Q: What does PBE+U give for 3R-cuprous chromite?
A: The E_f is -1.74 eV/atom.
Measurements on it find a formation enthalpy of -670.8 kJ/mol, or -1.738 eV/atom (delafossite 3R, powder, 298 K, third-law analysis of literature emf data with measured heat capacity).

Q: What does r2SCAN meta-GGA give for Co2TiGe in Fm-3m?
A: The E_f is -0.50 eV/atom.
As measured, Co2TiGe (Fm-3m) has a formation enthalpy of -237.2 kJ/mol, or -0.6146 eV/atom (powder, 298 K, high-temperature direct synthesis calorimetry).

Q: What does r2SCAN meta-GGA give for LiF in R-3m?
A: The E_f is -3.14 eV/atom.
Experimentally, LiF (rock-salt, Fm-3m) has a formation enthalpy of -146.3 kcal/mol.

Task: estimate the r2SCAN meta-GGA result for tetragonal ThFe₂Ge₂ in I4/mmm.
Answer: E_f -0.42 eV/atom